rev-vdW-DF2 predicts that PSr2 (space group R-3m, No. 166) has a density of electronic states g(E) within roughly 0.4 eV on either side of the Fermi level of 0.531 states/eV per atom.
HSE06 hybrid DFT gives CdZn4Se4Te (space group Imm2) (at 1 GPa) a computed minimum direct band gap of 1.688 eV.
DFT (PBEsol) gives AuCu2In (space group P4/mmm, No. 123) a K_0 of 138 GPa.
r2SCAN meta-GGA gives Cs4Li2Na2Se3Te (space group Fmm2, No. 42) (at 3 GPa) a volume per atom of 30 Å^3/atom.
vdW-DF-cx predicts that LaP2Pt2Sr (space group P-3m1, No. 164) has a formation energy per atom of -1.3 eV atom⁻¹.
DD-r2SCANH predicts that ordered Cs0.5Rb0.5F (space group P4/mmm, No. 123) has a computed E_gap of 10.9 eV.
DFT (PBEsol) gives Al4Nb3TaV4 (space group Pmm2, No. 25) (+0.5% biaxial strain in the (001) plane) (remark: without LO-TO splitting) a highest optical phonon frequency at Γ of 508 cm-1.
r2SCAN meta-GGA predicts that Cd2Zn3S3Se2 (space group Imm2) has a maximum distance from S to its first-shell neighbors of 2.535 Å.
BEEF-vdW gives Pt5S3Se5Te2 (space group P3m1) (at 2 GPa) a density of electronic states g(E) within roughly 0.4 eV on either side of the Fermi level of 0.302 states/eV per atom.
DFT (PBEsol) gives BaCd2P2 (space group P-3m1, No. 164) (remark: doubtful) a static k value of 23.
DFT-LDA predicts that BrI2InSn (space group Cm, No. 8) (remark: doubtful: it relaxed to a cell whose proportions differ from the given one's by over 8%) has a formation energy per atom of -0.9 eV atom⁻¹.
r2SCAN meta-GGA predicts that C2Pb5Si (space group R3m, No. 160) has a frequency of the lowest Γ-point optical mode (negative values denote imaginary frequencies) of 15.69 cm-1.
r2SCAN+D3(BJ) gives TiSn2S6 (space group C2/m) a formation energy per atom of -0.9 eV atom⁻¹.
AM05 gives HfO2 (space group C2/m, No. 12) a volume per atom of 14 Å^3/atom. Experiment gives HfO2 (P21/c) a volume of 11.53 Å³/atom (diffraction).
WC predicts that MgSbAs (space group Pna21) has a formation energy per atom of -0.1 eV atom⁻¹.
r2SCAN meta-GGA gives O3W (space group Im-3, No. 204) a frequency of the lowest Γ-point optical mode (negative values denote imaginary frequencies) of -283.1 cm-1.